{"compound": "hexagonal BiAgEu", "space_group": "P63/mmc, #194", "system": "+3% biaxial strain in the (0001) plane, other dimensions held", "method": "PET-OMat-S (machine-learned potential)", "energy relative to the unstrained cell [meV/atom]": 19.61, "mean in-plane stress, positive in tension [GPa]": 3.368}
{"compound": "tetragonal Ga3Fe", "space_group": "P42/mnm, #136", "system": "+1.2% biaxial strain in the (001) plane", "method": "r2SCAN", "remark": "doubtful", "hole mass (harmonic mean over directions) [m_e]": 1.190}
{"compound": "triclinic Pb5Sn6Si", "space_group": "P1, #1", "method": "PW91", "energy of formation [eV per atom]": 0.2}
{"compound": "tetragonal Ti2SrBaO6", "space_group": "P4mm, #99", "system": "+1.5% biaxial strain in the (001) plane", "method": "rigid-ion Morse (force field)", "remark": "doubtful", "energy relative to the unstrained cell [meV/atom]": 3.858, "mean in-plane stress, positive in tension [GPa]": 3.239}
{"compound": "rhombohedral NbTaAg2O6", "space_group": "R3, #146", "method": "MACE-MPA-0 (machine-learned potential)", "remark": "without LO-TO splitting", "top optical phonon [cm⁻¹]": 868}
{"compound": "wurtzite Si0.5Ge0.5", "system": "+3.6% biaxial strain in the (0001) plane, other dimensions held", "method": "PBEsol", "energy relative to the unstrained cell [meV/atom]": 33.32, "mean in-plane stress, positive in tension [GPa]": 6.336}
{"compound": "Pt3NiGeSi3", "space_group": "Pm", "system": "at 4 GPa", "method": "WC", "density of states within about 0.2 eV of the Fermi level [states/eV per atom]": 0.265}
{"compound": "Ba3Al2Sn2", "space_group": "Immm", "method": "r2SCAN", "lattice constant a [Å]": 4.612, "lattice constant b [Å]": 5.279, "lattice constant c [Å]": 20.71, "density [g/cm³]": 4.634, "mean distance to the nearest neighbour [Å]": 3.090, "shortest distance from Al to its first shell of neighbours [Å]": 2.549, "measured": "a = 4.594, b = 5.23, c = 20.634 Å (diffraction, on the paper's own axes)"}